When unstrained SnS2 (P-3m1) is measured, the smallest direct gap is 2.88 eV (optical measurement). With HSE06+D3, we obtain for 4H-SnS2 [P63mc] (+1.5% shear strain between [1-100] and [11-20]) a calculated smallest direct gap of 2.522 eV, a ΔE vs. the undeformed cell of 0.816 meV/atom and a shear stress τ of 0.729 GPa.
Calculations on cubic rubidium lithium antimonide Rb$_{2}$LiSb [#216] with r²SCAN+D3(BJ) yield a calculated smallest direct gap of 1.582 eV.
With HSE, we obtain for cubic calcium cadmium oxide CaCd$_{3}$O$_{4}$ [#221] a calculated smallest direct gap of 2.419 eV.
Calculations on orthorhombic Ba$_{2}$SiO$_{4}$ [#70] with MS0 yield a calculated smallest direct gap of 4.865 eV.
Calculations on tetragonal radium gold indium oxide Ra$_{2}$AuInO$_{4}$ [#123] (-0.75% isotropic strain within the (110) plane) with B3PW91 yield a calculated smallest direct gap of 3.312 eV.
Calculations on tetragonal magnesium beryllium lead phosphide MgBePb$_{2}$P$_{4}$ [#82] with HSE yield a calculated smallest direct gap of 0.919 eV and a hole conductivity effective mass (directional harmonic mean) of 0.202 mₑ.
With HSEsol, we obtain for LiAlTe2 [I-42d] a calculated smallest direct gap of 3.028 eV.
With HSE, we obtain for cubic lithium yttrium rhodium phosphide LiYRhP [#216] a calculated smallest direct gap of 1.176 eV.
With HSE, we obtain for orthorhombic Cd$_{3}$ZnS$_{2}$Te$_{2}$ [#42] a calculated smallest direct gap of 1.403 eV.
Experimentally, InCuS2 (I-42d) has a band gap of 1.55 eV (bulk). With GGA-PBEsol, we obtain for chalcopyrite InCuS$_{2}$ [#122] (remark: doubtful: the gap is so narrow that the bands may be crossed or inverted) a calculated smallest direct gap of 0.017 eV.
With SCAN, we obtain for orthorhombic potassium mercury indium selenide KHg$_{2}$InSe$_{4}$ [#23] a calculated smallest direct gap of 1.809 eV.
Calculations on orthorhombic ordered In0.25Ga0.25Al0.5Sb [Pmm2, no. 25] with HSE yield a calculated smallest direct gap of 1.254 eV.